Within r2SCAN+rVV10, PdSO4 in Cc is found to have a second-order elastic constant C$_{46}$ of 0.0 GPa.
Within r2SCAN+rVV10, Bi3AlSe6 in Cmc21, #36 is found to have an electron effective mass along the a axis of 0.21 m_0, a b-axis electron effective mass of 0.29 m_0 and an electron mass parallel to the c-axis of 0.96 m_0.
Within r2SCAN+rVV10, Br$_6$Mg$_2$Sr in P$\bar{3}$1m is found to have a V/N of 29.6 Å³/atom.
Within r2SCAN, Ag$_3$Ca$_2$Ga$_4$Sn in P$\bar{4}$m2 is found to have an avg. Bader vol. (Ca) of 15.1 Å3, an avg. Bader vol. (Ag) of 24.2 Å3, an avg. Bader vol. (Ga) of 20.8 Å3 and an avg. Bader vol. (Sn) of 25.7 Å3.
Within r2SCAN, Li13Sn5 in P-3m1 is found to have an E$_{form}$ of -0.44 eV per atom.
Within r2SCAN, Au$_3$Ca$_4$Sn in Pmm2 is found to have a reflectivity (450 nm) of 47 %, a reflectivity (550 nm) of 48 %, a reflectivity (633 nm) of 53 % and a reflectivity (650 nm) of 53 %.
Within r2SCAN, Hf$_2$In$_3$Zn$_3$ in Pmmm is found to have a L* of 80, a CIELAB red-green coordinate a* of 0.00, a CIELAB b* of -1 and a CIELAB chroma of 2.
Within r2SCAN, CaZn3Ga in I4mm is found to have a B$_0$ of 65 GPa.
Li2Ga in Cmcm was studied in r2SCAN, where its E$_{form}$ equals -0.32 eV per atom. Experimentally, it has a formation enthalpy of -73.8 kJ/mol (by direct reaction calorimetry).
IrRbRhSb$_2$ in I$\bar{4}$m2 was studied in r2SCAN+rVV10, where its reflectivity (450 nm) equals 38 %, its reflectivity (550 nm) equals 46 %, its reflectivity (633 nm) equals 43 % and its reflectivity (650 nm) equals 43 %.
Hf3Cu2Ge3 in Cmcm was studied in r2SCAN, where its Drude plasma frequency equals 3.27 eV, its rms Fermi velocity ⟨v_F²⟩^(1/2) equals 3.95 ×10⁵ m/s, its ρ·λ equals 19.4 ×10⁻¹⁶ Ω m², its ω$_p$,min equals 2.98 eV, its ħω_p (max) equals 3.60 eV and its ρλ product along the best axis equals 15.8 ×10⁻¹⁶ Ω m².
Within r2SCAN+rVV10, AuBiKNa in P2$_1$/m is found to have an E$_{form}$ of -0.45 eV per atom.
Within r2SCAN, VAs in I41md is found to have a net magnetic moment μ of 0.00 Bohr magnetons per atom.
Within r2SCAN shifted to the HSE06 gap + spin-orbit coupling, BiKSn in P6$_3$mc is found to have a refractive index perpendicular to the c axis at 589 nm of 4.20 and a c-axis refractive index at 589 nm of 3.02.
Within r2SCAN, AlSn$_2$Sr$_2$ in Ibam is found to have a shear elastic modulus of 16.0 GPa, a Young's modulus of elasticity of 41.7 GPa, a Poisson's ratio of 0.30, a ρ of 4.38 g/cm3, a modulus of hydrostatic compression of 35.2 GPa and a universal anisotropy index (5G_V/G$_R$ + K$_V$/K$_R$ − 6) of 0.40.
H$_3$O$_4$P in P2$_1$/c was studied in r2SCAN+rVV10 shifted to the HSE06 gap, where its direct absorption onset at α = 1 μm⁻¹ equals 8.73 eV, its computed absorption edge offset above E$_g$ equals 0.74 eV, its direct absorption onset at α = 10 μm⁻¹ equals 9.68 eV, its direct optical absorption coefficient α at λ = 589 nm equals 0.00 per μm and its theoretical maximum power conversion efficiency of a 0.5 μm thick solar cell from direct absorption equals 0.0 %.
Within r2SCAN+rVV10, CsCl-type SbY in Pm$\bar{3}$m is found to have an ε$_2$^inter(3 eV) of 15 and an ε$_2$^inter(5 eV) of 7.8.
Within r2SCAN, TlCuHfS3 in Cmcm is found to have an average Bader charge of Tl of 0.69 e, an average Bader charge of Cu of 0.45 e, an average Bader charge of Hf of 2.22 e and an average Bader charge of S of -1.12 e.
Br$_2$ClCsLi$_2$ in Cmcm was studied in r2SCAN+rVV10, where its electron band mass equals 0.40 m_0.
Within r2SCAN+rVV10, CsZnInCl4 in P21/m is found to have a dE_g/dP of -134 meV/GPa, a computed band gap volume deformation potential of 2.26 eV, a computed dE_g^dir/d ln V of 2.44 eV and a modulus of hydrostatic compression of 16.9 GPa.
Within r2SCAN+U, Mo$_2$O$_{15}$P$_4$ in P2$_1$/c is found to have a closest P–O contact distance of 1.48 Å and a closest Mo–O contact distance of 1.66 Å.
K2ThTeO6 in Fm-3m was studied in HSE06, where its computed smallest valence-to-conduction band separation at the same k-point equals 5.09 eV, its computed E$_g$ (with SOC) equals 5.07 eV and its computed SOC-corrected minimum direct gap equals 5.10 eV.
AgCa$_3$S$_8$Y$_3$ in R$\bar{3}$m was studied in r2SCAN, where its K/G equals 1.66, its longitudinal sound velocity equals 5.78 km s⁻¹, its transverse speed of sound equals 3.34 km s⁻¹, its v$_m$ equals 3.71 km s⁻¹, its θ$_D$ equals 386 K and its minimum phonon thermal conductivity equals 0.85 W/(m·K).
Within r2SCAN+rVV10, NaLi2PuBi2 in P-3m1, #164 is found to have a number of electrons in occupied 6d states per Pu atom of 2.1, a number of electrons in occupied 5f states per Pu atom of 5.5, a centroid of the occupied Pu 5f PDOS (E$_F$ = 0) of -1.25 eV, a number of electrons in occupied 6s states per Bi atom of 1.6, a centroid of the occupied Bi 6s PDOS (E$_F$ = 0) of -10.60 eV and a number of electrons in occupied 6p states per Bi atom of 4.2.
Al$_3$AuY in I4mm was studied in r2SCAN, where its B$_0$ equals 99 GPa.
Within r2SCAN, monoclinic CuNb2O6 in P21/c is found to have a principal EFG component V$_{zz}$ at the Cu site of -17.4 ×10²¹ V/m², an EFG asymmetry (Cu) of 0.24, a magnitude of the Cu quadrupole coupling constant of 92.7 MHz and a highest NQR transition frequency for Cu of 46.8 MHz.
Within r2SCAN+U, calcite-type BO$_3$V is found to have an electron band mass of 3.00 m_0.
Within HSE06, Ba$_2$GaTe$_5$Zr in Cmc2$_1$ is found to have a maximum absolute local magnetic moment on Zr (atomic-sphere integration) of 0.44 Bohr magnetons.
Within r2SCAN+U, Am$_2$CrO$_6$Ta in C2/m is found to have an on-site magnetic moment m_Cr of -2.28 Bohr magnetons, an on-site magnetic moment m_Am of 6.12 Bohr magnetons and an on-site magnetic moment m_Ta of 0.10 Bohr magnetons.
Within HSE06, Ir$_2$MgO$_6$Pd in Cmmm is found to have a computed bandgap of 0.00 eV.
AlAu$_3$Bi$_2$ in Pm was studied in r2SCAN, where its abs. cross section per particle volume (small sphere in water, 400–700 nm) equals 9.4 μm²/μm³ and its abs. cross section per particle volume (small sphere in water, 700–1350 nm) equals 2.9 μm²/μm³.
Within r2SCAN shifted to the HSE06 gap, AtO$_6$RaSc in P312 is found to have a refractive index n (λ → ∞) of 1.93, an ε$_{inf}$ of 3.74, an index of refraction at 589 nm of 2.01, a static electronic birefringence of 0.092, a refractive-index anisotropy at 589 nm of 0.117 and a direct absorption onset at α = 1 μm⁻¹ of 2.99 eV.